DFT (PBEsol) predicts that AgBiSCl₂ (Cmcm, #63) has a mean atomic volume of 23.2 A^3/atom. In the lab, AgBiSCl2 (Cmcm) shows a volume of 24.02 Å³/atom (diffraction).

TPSS gives TiNiSi (F-43m) a calculated largest energy gap near the Fermi level of 0.725 eV and a calculated energy separation between the highest filled and lowest empty states of 0.725 eV.

SCAN gives In₃Al₂GaP₅As (P1, #1) a calculated energy band gap of 1.27 eV.

DFT (PBEsol) gives PdPb₂ (I4/mcm, #140) an average DOS within approximately ±0.2 eV of the Fermi level of 0.518 states/eV per atom.

PET-OMat-S (machine-learned potential) predicts that Ga₄AlP₅(11-20) surface (R3m, #160) (thickness t = 5.7 Å) has an E_surf of 0.82 J m⁻².

HSEsol predicts that a 2D form of scacchite (manganese dichloride) (1L) (remark: not the ground state) has an E_vac − E_CBM of 3.28 eV.

DFT (PBEsol) predicts that cobalt(II) selenide(11-20) surface (P6₃/mmc, #194) (thickness t = 7.1 Å) has a calculated energy band gap of 0.00 eV.

LAK gives TaNbCo4 (F-43m) an average DOS within approximately ±0.4 eV of the Fermi level of 0.884 states/eV per atom, a spin polarization P close to the Fermi level of -17.33 % and a largest on-site spin moment of 1.703 Bohr magnetons.

r2SCAN meta-GGA gives Fe₂CoAl (P4/mmm, #123) an average DOS within approximately ±0.4 eV of the Fermi level of 0.598 states/eV per atom, a spin polarization P close to the Fermi level of -48.38 % and a largest on-site spin moment of 2.716 Bohr magnetons.

DFT (PBEsol) predicts that Mg2SSe (R-3m) has a directionally averaged hole effective mass (harmonic mean) of 0.390 m_0.

PET-OMAD-S (machine-learned potential) gives Mg₁₇La₂ (P6₃/mmc, #194) an E_form of -0.04 eV per atom.

PET-OMAD-S (machine-learned potential) gives aluminum diboride (P6/mmm, #191) an E_form of -0.04 eV per atom. In the lab, AlB2 (P6/mmm) shows a formation enthalpy of -67 kJ/mol (hexagonal).

SevenNet-0 (machine-learned potential) predicts that Ti2Ta2NbVC6 (Amm2) has a VRH shear modulus G of 128.4 GPa, a VRH Young's modulus of 337.1 GPa, a maximum phonon frequency at Γ (simulation cell) of 623.6 cm^-1, a ΔH_mix relative to TiTaNbC₃ (I4mm) and TiTaVC₃ (I4mm) of 12.70 meV per atom, a ν_VRH of 0.313 and a longitudinal sound speed in the polycrystalline material of 7.327 km s⁻¹.

PBE+D3(BJ) gives NbW₃S₂Se₆ (P1, #1) (remark: doubtful) an average DOS within approximately ±0.4 eV of the Fermi level of 0.272 states/eV per atom.

r2SCAN meta-GGA gives a W atom occupying a Nb lattice site in diniobium nitride (P-3m1, #164) (substituted fraction x = 1/18) an average DOS within approximately ±0.4 eV of the Fermi level of 0.467 states/eV per atom.

r2SCAN meta-GGA gives SnSi₃Ge₄ (Cm, #8) a cell length a of 14.97 angstrom, a unit-cell parameter b of 4.001 angstrom and a length of lattice vector c of 6.954 angstrom.

DFT (PBE) gives the (001) surface of alpha-cristobalite SiO2 (P41212) (12.4 Å film) an E_surf of 1.89 J m⁻². In experiments on SiO2 (amorphous), the mean surface energy is 0.26 J/m² (296 K, total surface energy (enthalpy), heat of solution).

r2SCAN+D3(BJ)-ATM predicts that a neutral N vacancy (site 3 of 8) in Sn2Si3GeN8 (Pm) (28-atom cell, from the pure elements) has a formation energy of 3.90 eV.

revTPSS gives a S atom occupying a P lattice site (site 3 of 4) in TaNb₂AsP₂ (Cm, #8) (substituted fraction x = 1/12) (remark: doubtful: it includes the strain energy of another functional's geometry) a ΔE_sub of -0.06 eV.

DFT (PBE) predicts that Sb₄SeTe₅(010) surface (Cm, #8) (thickness t = 4.2 Å) has a calculated energy band gap of 1.50 eV.

HSE06@PBE gives In₅AlP₆ (Pm, #6) a calculated largest energy gap near the Fermi level of 1.450 eV and a calculated energy separation between the highest filled and lowest empty states of 1.450 eV.

DFT-LDA gives neutral As on the B site in In₂BP₂As (I-4m2, #119) (30-site supercell, all Δμ = 0 relative to the elemental phases) (remark: doubtful: it includes the strain energy of another functional's geometry) a formation energy of -1.50 eV.

MACE-MPA-0+D3(BJ) (machine-learned potential) predicts that Sn4Se3S5 (Cm) has an E_form of -0.50 eV per atom.

PET-OMat-S (machine-learned potential) gives W₂MoSi₆(001) surface (C222, #21) (thickness t = 6.6 Å) an E_surf of 1.81 J m⁻².

r2SCAN meta-GGA predicts that CdPbSnS₃ (Pm, #6) (remark: doubtful: the gap is so narrow that the bands may be inverted) has a directionally averaged hole effective mass (harmonic mean) of 0.258 m_0.

DFT (PBEsol) gives Ba₂Mg(101) surface (I4/mcm, #140) (thickness t = 14.0 Å) an E_surf of 0.37 J m⁻².

DFT-LDA gives B20-type manganese monogermanide a magnetic moment of 0.89 μB/atom. Experimentally, it has a saturation moment per atom of 1 μB (cubic B20 (FeSi type), ceramic, high-field magnetisation).

DFT (PBEsol) gives rock-salt rubidium chloride(001) surface (thickness t = 16.3 Å) a calculated energy band gap of 4.80 eV. When bulk RbCl (NaCl structure, Fm-3m) is measured, the band gap is 8.5 eV.

DFT (PBEsol) gives TaMn₂Al(110) surface (Fm-3m, #225) (thickness t = 8.4 Å) an avg. NN distance r_NN of 2.530 angstrom, a height difference between the highest and lowest nuclei in the film of 6.453 angstrom and a shortest interatomic distance of 2.496 angstrom.

PBE+D3(BJ) predicts that Fe substituting for Nb in WNbS3Te (P3m1) (1 in 4) (remark: doubtful) has an average DOS within approximately ±0.4 eV of the Fermi level of 0.264 states/eV per atom.

DFT (PBEsol) gives Mg6SbPAs2 (Fmm2) an E_form of -0.50 eV per atom.

PBEsol0 predicts that ScGaN₂ (P3m1, #156) has a calculated energy band gap of 4.10 eV.